Relaxed structures from a DFT study of interstitial Ru in MoSe2 (P63/mmc)

They can include metastable forms and reference structures, such as a clean host or a free molecule. Learned potentials proposed many of the starting structures, and made any amorphous part.

A periodic cell (Mo18RuSe36, charge +2), relaxed in DD-RSH-CAM:
55
Lattice="9.916 0 0 4.958 8.5875 0 0 0 13.0926" pbc="T T T"
Se 4.958 0.952 1.643
Se 3.299 3.825 1.641
Se 6.623 3.828 1.631
Se 1.59 0.921 1.711
Se 8.325 0.92 1.707
Se 9.918 3.813 1.672
Se 8.255 6.689 1.672
Se 11.579 6.691 1.676
Se 4.955 6.757 1.71
Mo 3.311 1.915 3.267
Mo 6.602 1.919 3.265
Mo 4.959 4.761 3.265
Mo 8.261 4.772 3.296
Mo 11.568 4.772 3.299
Mo 9.914 7.636 3.299
Mo 9.911 1.93 3.356
Mo 6.623 7.621 3.358
Mo 13.203 7.626 3.36
Se 4.962 0.978 4.914
Se 3.323 3.814 4.914
Se 6.596 3.811 4.912
Se 1.68 0.974 4.956
Se 8.235 0.976 4.959
Se 9.917 3.848 4.956
Se 4.957 6.649 4.96
Se 8.289 6.669 4.958
Se 11.544 6.669 4.961
Se 3.329 1.918 8.126
Se 6.584 1.919 8.127
Se 9.918 1.939 8.126
Se 4.956 4.739 8.129
Se 6.639 7.613 8.127
Se 13.193 7.613 8.13
Se 8.277 4.776 8.173
Se 11.551 4.774 8.172
Se 9.912 7.61 8.173
Mo 1.67 0.961 9.728
Mo 8.25 0.968 9.726
Mo 4.965 6.657 9.728
Mo 4.96 0.951 9.787
Mo 3.306 3.815 9.788
Mo 6.612 3.815 9.79
Mo 9.914 3.826 9.821
Mo 8.271 6.669 9.821
Mo 11.562 6.672 9.82
Se 9.917 1.832 11.378
Se 3.295 1.897 11.411
Se 6.618 1.898 11.413
Se 4.957 4.775 11.414
Se 11.574 4.763 11.445
Se 9.916 7.635 11.444
Se 6.549 7.666 11.381
Se 13.286 7.669 11.371
Se 8.25 4.759 11.454
Ru 14.869 8.585 13.089

A periodic cell (Mo18RuSe36, net moment 2 μB), relaxed in DD-RSH-CAM with forces of up to 0.11 eV/Å left:
55
Lattice="9.916 0 0 4.958 8.5875 0 0 0 13.0926" pbc="T T T"
Ru 3.193 1.93 0.484
Se 1.524 0.851 1.711
Se 5.014 0.947 1.698
Se 8.252 0.96 1.715
Se 6.622 3.829 1.716
Se 9.932 3.809 1.715
Se 3.348 3.925 1.72
Se 4.966 6.672 1.728
Se 8.263 6.679 1.717
Se 11.572 6.689 1.706
Mo 3.285 1.911 3.336
Mo 8.276 4.767 3.345
Mo 11.566 4.785 3.349
Mo 9.912 7.618 3.349
Mo 6.618 1.926 3.356
Mo 9.89 1.897 3.361
Mo 4.988 4.778 3.379
Mo 6.607 7.593 3.385
Mo 13.215 7.631 3.35
Se 8.253 0.95 4.998
Se 1.661 0.955 4.979
Se 4.942 0.965 4.962
Se 3.308 3.811 4.976
Se 6.643 3.821 5.001
Se 9.928 3.816 4.987
Se 4.948 6.681 5.014
Se 8.287 6.669 4.997
Se 11.57 6.686 4.99
Se 3.31 1.907 8.095
Se 6.634 1.916 8.103
Se 9.897 1.914 8.105
Se 4.98 4.783 8.1
Se 8.266 4.77 8.136
Se 11.546 4.781 8.101
Se 6.608 7.612 8.102
Se 9.918 7.608 8.102
Se 13.219 7.631 8.132
Mo 1.632 0.94 9.711
Mo 5 0.935 9.713
Mo 3.311 3.86 9.707
Mo 8.269 0.965 9.76
Mo 6.609 3.815 9.76
Mo 9.929 3.813 9.76
Mo 4.971 6.678 9.756
Mo 8.267 6.692 9.759
Mo 11.563 6.674 9.756
Se 3.321 1.912 11.251
Se 6.601 1.897 11.39
Se 9.932 1.894 11.391
Se 4.943 4.764 11.386
Se 8.263 4.77 11.395
Se 11.583 4.763 11.389
Se 6.607 7.649 11.388
Se 9.921 7.641 11.39
Se 13.219 7.629 11.391

A periodic cell (Mo18RuSe36, charge -1, net moment 1 μB), relaxed in DD-RSH-CAM:
55
Lattice="9.916 0 0 4.958 8.5875 0 0 0 13.0926" pbc="T T T"
Ru 3.285 1.899 0.519
Se 1.548 0.899 1.666
Se 5.043 0.922 1.678
Se 8.265 0.962 1.715
Se 6.608 3.816 1.712
Se 9.926 3.816 1.714
Se 3.317 3.91 1.676
Se 4.961 6.678 1.713
Se 8.266 6.69 1.713
Se 11.575 6.681 1.71
Mo 3.298 1.9 3.333
Mo 8.262 4.769 3.338
Mo 13.219 7.63 3.345
Mo 6.623 1.911 3.356
Mo 9.893 1.91 3.364
Mo 4.964 4.778 3.354
Mo 11.557 4.781 3.359
Mo 6.599 7.612 3.36
Mo 9.921 7.615 3.357
Se 8.259 0.946 4.997
Se 1.662 0.96 4.965
Se 4.947 0.959 4.962
Se 3.304 3.803 4.963
Se 6.623 3.824 4.985
Se 9.909 3.825 4.986
Se 4.95 6.679 4.995
Se 8.267 6.675 4.981
Se 11.579 6.685 4.993
Se 3.305 1.908 8.106
Se 6.63 1.921 8.108
Se 9.899 1.917 8.11
Se 4.978 4.778 8.11
Se 8.266 4.771 8.142
Se 11.549 4.778 8.109
Se 6.608 7.614 8.109
Se 9.916 7.611 8.107
Se 13.222 7.633 8.134
Mo 1.631 0.941 9.723
Mo 4.99 0.939 9.719
Mo 3.308 3.852 9.723
Mo 8.266 0.967 9.761
Mo 6.61 3.815 9.766
Mo 9.928 3.813 9.767
Mo 4.97 6.676 9.761
Mo 8.266 6.694 9.766
Mo 11.562 6.676 9.755
Se 3.309 1.906 11.304
Se 6.594 1.897 11.395
Se 9.929 1.893 11.397
Se 4.943 4.763 11.395
Se 8.264 4.771 11.402
Se 11.583 4.768 11.394
Se 6.606 7.65 11.396
Se 9.922 7.646 11.393
Se 13.219 7.631 11.393

A periodic cell (Mo18RuSe36, charge -2), relaxed in DD-RSH-CAM:
55
Lattice="9.916 0 0 4.958 8.5875 0 0 0 13.0926" pbc="T T T"
Ru 3.288 1.892 0.557
Se 1.516 0.882 1.629
Se 5.08 0.908 1.633
Se 3.322 3.94 1.63
Se 8.26 0.965 1.721
Se 6.614 3.819 1.713
Se 9.92 3.816 1.712
Se 4.96 6.673 1.718
Se 8.264 6.685 1.712
Se 11.573 6.681 1.717
Mo 3.295 1.899 3.281
Mo 8.265 4.772 3.346
Mo 13.218 7.63 3.346
Mo 6.625 1.926 3.368
Mo 9.888 1.918 3.368
Mo 4.977 4.773 3.364
Mo 11.553 4.774 3.356
Mo 6.604 7.604 3.364
Mo 9.913 7.614 3.356
Se 1.681 0.971 4.946
Se 4.924 0.972 4.944
Se 3.304 3.778 4.944
Se 8.259 0.946 5.001
Se 6.626 3.828 4.996
Se 9.913 3.824 4.989
Se 4.95 6.679 4.998
Se 8.266 6.679 4.986
Se 11.575 6.682 4.988
Se 3.306 1.909 8.111
Se 6.626 1.919 8.112
Se 9.899 1.916 8.11
Se 4.976 4.776 8.115
Se 8.267 4.771 8.142
Se 11.553 4.777 8.114
Se 6.609 7.614 8.109
Se 9.916 7.616 8.111
Se 13.222 7.633 8.135
Mo 1.634 0.942 9.723
Mo 4.982 0.943 9.728
Mo 3.308 3.844 9.731
Mo 8.265 0.967 9.763
Mo 6.612 3.816 9.767
Mo 9.929 3.812 9.768
Mo 4.971 6.677 9.762
Mo 8.265 6.694 9.766
Mo 11.563 6.677 9.758
Se 3.298 1.903 11.352
Se 6.592 1.899 11.399
Se 9.935 1.893 11.4
Se 4.945 4.761 11.398
Se 8.267 4.772 11.404
Se 11.584 4.765 11.398
Se 9.918 7.649 11.397
Se 13.221 7.632 11.396
Se 6.61 7.654 11.399

A periodic cell (Mo18RuSe36, charge +2, net moment 2 μB), relaxed in DD-RSH-CAM with forces of up to 0.13 eV/Å left:
55
Lattice="9.916 0 0 4.958 8.5875 0 0 0 13.0926" pbc="T T T"
Ru 3.301 1.911 0.459
Se 1.574 0.91 1.746
Se 5.034 0.915 1.747
Se 8.264 0.961 1.706
Se 6.616 3.82 1.698
Se 9.918 3.82 1.699
Se 3.309 3.905 1.75
Se 4.964 6.677 1.704
Se 8.266 6.681 1.698
Se 11.568 6.68 1.695
Mo 3.297 1.901 3.34
Mo 6.624 1.921 3.344
Mo 9.891 1.918 3.346
Mo 4.978 4.775 3.344
Mo 8.261 4.769 3.325
Mo 11.542 4.782 3.345
Mo 6.608 7.605 3.346
Mo 9.913 7.605 3.344
Mo 13.215 7.627 3.334
Se 8.26 0.948 4.985
Se 1.648 0.952 4.976
Se 4.96 0.953 4.973
Se 3.305 3.821 4.971
Se 6.626 3.826 4.985
Se 9.907 3.825 4.986
Se 4.952 6.679 4.985
Se 8.266 6.67 4.985
Se 11.573 6.683 4.988
Se 3.307 1.907 8.108
Se 6.635 1.918 8.112
Se 9.894 1.915 8.112
Se 4.979 4.784 8.111
Se 8.265 4.771 8.147
Se 11.549 4.784 8.11
Se 6.605 7.608 8.112
Se 9.92 7.605 8.11
Se 13.219 7.63 8.141
Mo 1.615 0.933 9.723
Mo 5.008 0.929 9.721
Mo 3.309 3.873 9.722
Mo 8.267 0.965 9.769
Mo 6.608 3.816 9.773
Mo 9.93 3.815 9.771
Mo 4.969 6.677 9.769
Mo 8.267 6.695 9.771
Mo 11.565 6.676 9.769
Se 3.307 1.908 11.2
Se 6.606 1.896 11.398
Se 9.918 1.896 11.397
Se 4.947 4.772 11.399
Se 8.264 4.771 11.401
Se 11.575 4.772 11.402
Se 6.601 7.639 11.397
Se 9.921 7.637 11.401
Se 13.218 7.63 11.402

A periodic cell (Mo18RuSe36), relaxed in DD-RSH-CAM:
55
Lattice="9.916 0 0 4.958 8.5875 0 0 0 13.0926" pbc="T T T"
Ru 3.288 1.905 0.497
Se 1.581 0.917 1.697
Se 5.015 0.933 1.699
Se 8.265 0.96 1.703
Se 6.603 3.814 1.7
Se 9.929 3.816 1.704
Se 3.313 3.883 1.7
Se 4.961 6.68 1.7
Se 8.267 6.692 1.703
Se 11.577 6.683 1.693
Mo 6.622 1.905 3.338
Mo 9.893 1.903 3.347
Mo 4.959 4.781 3.338
Mo 8.26 4.767 3.321
Mo 11.561 4.786 3.344
Mo 6.594 7.615 3.344
Mo 9.926 7.616 3.34
Mo 13.219 7.63 3.336
Mo 3.296 1.9 3.354
Se 1.645 0.949 4.969
Se 4.964 0.949 4.963
Se 8.258 0.947 4.985
Se 3.304 3.822 4.965
Se 6.622 3.823 4.969
Se 9.909 3.826 4.971
Se 4.95 6.678 4.984
Se 8.269 6.671 4.967
Se 11.58 6.686 4.983
Se 3.306 1.908 8.118
Se 6.63 1.921 8.116
Se 9.9 1.917 8.118
Se 4.978 4.778 8.118
Se 11.548 4.779 8.116
Se 6.609 7.614 8.118
Se 9.915 7.61 8.114
Se 13.222 7.632 8.14
Se 8.265 4.771 8.15
Mo 1.627 0.939 9.735
Mo 4.995 0.935 9.73
Mo 3.308 3.858 9.732
Mo 8.266 0.967 9.768
Mo 6.609 3.816 9.775
Mo 9.928 3.814 9.775
Mo 4.97 6.676 9.767
Mo 8.266 6.693 9.775
Mo 11.562 6.675 9.762
Se 3.313 1.907 11.285
Se 6.601 1.894 11.402
Se 9.923 1.894 11.403
Se 4.944 4.768 11.403
Se 8.264 4.771 11.41
Se 11.581 4.772 11.403
Se 6.601 7.645 11.403
Se 9.924 7.642 11.401
Se 13.218 7.631 11.399

A periodic cell (Mo18RuSe36, net moment 2 μB), relaxed in DD-RSH-CAM:
55
Lattice="9.916 0 0 4.958 8.5875 0 0 0 13.0926" pbc="T T T"
Ru 3.204 1.88 0.481
Se 1.501 0.858 1.71
Se 5.031 0.949 1.708
Se 8.254 0.963 1.718
Se 6.626 3.829 1.716
Se 9.926 3.812 1.714
Se 3.345 3.901 1.718
Se 4.962 6.671 1.723
Se 8.263 6.685 1.715
Se 11.574 6.686 1.705
Mo 3.292 1.905 3.333
Mo 8.275 4.773 3.344
Mo 11.563 4.78 3.348
Mo 9.917 7.62 3.349
Mo 13.216 7.63 3.349
Mo 6.624 1.93 3.364
Mo 9.885 1.907 3.371
Mo 4.987 4.775 3.372
Mo 6.601 7.598 3.38
Se 8.255 0.948 5.004
Se 1.661 0.958 4.977
Se 4.947 0.963 4.966
Se 3.308 3.808 4.971
Se 6.642 3.83 5.002
Se 9.925 3.827 4.99
Se 4.948 6.679 5.009
Se 8.284 6.676 4.994
Se 11.572 6.683 4.989
Se 3.31 1.909 8.094
Se 6.636 1.918 8.101
Se 9.898 1.915 8.107
Se 4.981 4.785 8.101
Se 8.265 4.77 8.137
Se 11.545 4.782 8.101
Se 6.608 7.613 8.104
Se 9.917 7.606 8.101
Se 13.22 7.631 8.133
Mo 1.632 0.942 9.712
Mo 5 0.935 9.707
Mo 3.311 3.863 9.706
Mo 8.268 0.965 9.761
Mo 6.608 3.815 9.76
Mo 9.927 3.813 9.761
Mo 4.97 6.678 9.758
Mo 8.266 6.692 9.76
Mo 11.562 6.675 9.756
Se 3.327 1.918 11.245
Se 6.599 1.896 11.388
Se 9.933 1.895 11.391
Se 4.944 4.765 11.387
Se 8.262 4.769 11.396
Se 11.582 4.765 11.39
Se 9.92 7.643 11.39
Se 13.218 7.629 11.392
Se 6.609 7.651 11.389

A periodic cell (Mo18RuSe36, charge +1, net moment 1 μB), relaxed in DD-RSH-CAM with forces of up to 0.12 eV/Å left:
55
Lattice="9.916 0 0 4.958 8.5875 0 0 0 13.0926" pbc="T T T"
Ru 3.283 1.976 0.473
Se 1.597 0.896 1.73
Se 5.004 0.914 1.725
Se 8.261 0.957 1.701
Se 6.608 3.82 1.703
Se 9.927 3.816 1.703
Se 3.313 3.942 1.736
Se 4.968 6.679 1.71
Se 8.267 6.671 1.701
Se 11.566 6.684 1.7
Mo 3.293 1.908 3.345
Mo 6.617 1.913 3.337
Mo 9.897 1.905 3.34
Mo 8.263 4.761 3.33
Mo 13.215 7.63 3.337
Mo 4.975 4.783 3.36
Mo 11.549 4.79 3.356
Mo 6.615 7.599 3.356
Mo 9.908 7.604 3.35
Se 1.649 0.948 4.974
Se 8.259 0.95 4.98
Se 4.956 0.953 4.967
Se 3.304 3.82 4.979
Se 6.63 3.812 4.985
Se 9.908 3.81 4.982
Se 4.951 6.684 4.996
Se 8.27 6.658 4.99
Se 11.574 6.689 4.993
Se 3.306 1.904 8.106
Se 6.633 1.918 8.111
Se 9.894 1.916 8.11
Se 4.979 4.781 8.11
Se 8.265 4.772 8.144
Se 11.549 4.782 8.108
Se 6.605 7.608 8.108
Se 9.92 7.608 8.108
Se 13.22 7.632 8.137
Mo 1.618 0.933 9.719
Mo 5.003 0.93 9.721
Mo 3.308 3.862 9.719
Mo 8.267 0.965 9.767
Mo 6.61 3.816 9.769
Mo 9.929 3.815 9.768
Mo 4.969 6.676 9.764
Mo 8.268 6.694 9.767
Mo 11.565 6.675 9.764
Se 3.305 1.897 11.231
Se 6.604 1.897 11.397
Se 9.922 1.896 11.396
Se 4.945 4.766 11.396
Se 8.265 4.772 11.401
Se 11.58 4.767 11.398
Se 6.601 7.641 11.395
Se 9.924 7.638 11.398
Se 13.22 7.63 11.399

A periodic cell (Mo18RuSe36, charge +1, net moment 3 μB), relaxed in DD-RSH-CAM:
55
Lattice="9.916 0 0 4.958 8.5875 0 0 0 13.0926" pbc="T T T"
Ru 3.296 1.909 0.442
Se 8.262 0.961 1.732
Se 6.619 3.823 1.728
Se 9.915 3.82 1.726
Se 4.963 6.674 1.731
Se 8.265 6.679 1.724
Se 11.565 6.678 1.725
Se 1.55 0.899 1.76
Se 5.053 0.91 1.761
Se 3.31 3.919 1.765
Mo 3.297 1.902 3.354
Mo 6.628 1.926 3.381
Mo 9.888 1.922 3.382
Mo 4.981 4.774 3.381
Mo 8.265 4.772 3.359
Mo 11.543 4.781 3.378
Mo 6.609 7.601 3.38
Mo 9.913 7.606 3.376
Mo 13.214 7.628 3.362
Se 8.26 0.946 5.015
Se 1.657 0.956 4.995
Se 4.951 0.959 4.992
Se 3.305 3.809 4.993
Se 6.63 3.827 5.017
Se 9.907 3.824 5.015
Se 4.951 6.68 5.015
Se 8.265 6.671 5.014
Se 11.572 6.683 5.015
Se 3.306 1.908 8.073
Se 6.638 1.919 8.086
Se 9.889 1.915 8.086
Se 4.982 4.787 8.085
Se 8.265 4.772 8.124
Se 11.546 4.787 8.084
Se 6.603 7.605 8.085
Se 9.921 7.604 8.084
Se 13.22 7.631 8.122
Mo 1.615 0.932 9.685
Mo 5.006 0.93 9.686
Mo 8.267 0.965 9.747
Mo 6.608 3.815 9.746
Mo 9.93 3.814 9.744
Mo 3.308 3.871 9.685
Mo 4.969 6.677 9.746
Mo 8.267 6.695 9.744
Mo 11.562 6.676 9.745
Se 3.305 1.907 11.173
Se 6.598 1.898 11.373
Se 9.928 1.896 11.372
Se 4.944 4.764 11.373
Se 8.265 4.771 11.378
Se 11.581 4.765 11.376
Se 6.606 7.647 11.373
Se 9.919 7.644 11.376
Se 13.219 7.63 11.381

A periodic cell (Mo18RuSe36, net moment 2 μB), relaxed in HSE06:
55
Lattice="9.916 0 0 4.958 8.5875 0 0 0 13.0926" pbc="T T T"
Ru 3.257 1.802 0.487
Se 1.492 0.893 1.709
Se 5.069 0.944 1.718
Se 8.261 0.968 1.729
Se 6.626 3.824 1.715
Se 9.915 3.818 1.716
Se 3.326 3.866 1.7
Se 4.955 6.669 1.715
Se 8.263 6.698 1.714
Se 11.579 6.679 1.707
Mo 3.301 1.885 3.332
Mo 8.269 4.781 3.345
Mo 11.556 4.771 3.349
Mo 9.927 7.621 3.348
Mo 6.634 1.932 3.378
Mo 9.882 1.923 3.387
Mo 4.979 4.766 3.356
Mo 6.591 7.612 3.363
Mo 13.219 7.628 3.35
Se 8.258 0.944 5.013
Se 1.659 0.961 4.977
Se 4.955 0.96 4.972
Se 3.306 3.798 4.959
Se 6.631 3.842 5.001
Se 9.917 3.843 4.997
Se 4.949 6.672 4.996
Se 8.272 6.69 4.985
Se 11.577 6.677 4.987
Se 3.307 1.914 8.098
Se 6.633 1.921 8.1
Se 9.898 1.917 8.105
Se 4.977 4.786 8.105
Se 8.263 4.773 8.136
Se 11.548 4.783 8.105
Se 6.607 7.615 8.106
Se 9.916 7.609 8.102
Se 13.22 7.632 8.132
Mo 1.63 0.945 9.713
Mo 4.996 0.939 9.706
Mo 3.309 3.864 9.715
Mo 8.266 0.967 9.757
Mo 6.607 3.817 9.76
Mo 9.925 3.816 9.76
Mo 4.968 6.681 9.76
Mo 8.264 6.694 9.759
Mo 11.56 6.679 9.756
Se 3.321 1.92 11.255
Se 6.597 1.897 11.385
Se 9.93 1.897 11.387
Se 4.946 4.769 11.389
Se 8.262 4.771 11.394
Se 11.578 4.77 11.39
Se 9.918 7.648 11.388
Se 13.217 7.632 11.391
Se 6.609 7.654 11.389

A periodic cell (Mo18RuSe36, net moment 2 μB), relaxed in DD-RSH-CAM:
55
Lattice="9.916 0 0 4.958 8.5875 0 0 0 13.0926" pbc="T T T"
Ru 3.256 1.8 0.48
Se 1.492 0.892 1.711
Se 5.07 0.942 1.722
Se 8.261 0.968 1.729
Se 6.626 3.824 1.717
Se 9.915 3.818 1.717
Se 3.326 3.867 1.706
Se 4.955 6.669 1.716
Se 8.263 6.697 1.715
Se 11.579 6.679 1.707
Mo 3.301 1.885 3.336
Mo 8.269 4.781 3.347
Mo 6.635 1.931 3.38
Mo 9.882 1.922 3.389
Mo 4.978 4.767 3.358
Mo 11.556 4.773 3.351
Mo 6.591 7.612 3.364
Mo 9.927 7.621 3.35
Mo 13.219 7.628 3.352
Se 8.259 0.944 5.017
Se 1.658 0.961 4.98
Se 4.956 0.959 4.975
Se 3.306 3.799 4.963
Se 6.631 3.842 5.003
Se 9.917 3.843 5
Se 4.949 6.673 4.999
Se 8.271 6.69 4.987
Se 11.577 6.677 4.99
Se 3.307 1.914 8.094
Se 6.634 1.921 8.097
Se 9.898 1.917 8.103
Se 4.978 4.786 8.102
Se 8.263 4.773 8.134
Se 11.547 4.783 8.102
Se 6.607 7.614 8.103
Se 9.916 7.608 8.099
Se 13.22 7.632 8.131
Mo 1.629 0.945 9.71
Mo 4.997 0.939 9.702
Mo 3.309 3.865 9.712
Mo 8.266 0.967 9.756
Mo 6.607 3.817 9.758
Mo 9.925 3.816 9.758
Mo 4.969 6.681 9.759
Mo 8.265 6.695 9.758
Mo 11.56 6.679 9.754
Se 3.321 1.92 11.249
Se 6.596 1.897 11.384
Se 9.93 1.897 11.386
Se 4.946 4.768 11.388
Se 8.262 4.771 11.394
Se 11.578 4.77 11.389
Se 9.918 7.648 11.387
Se 13.217 7.632 11.39
Se 6.608 7.654 11.389
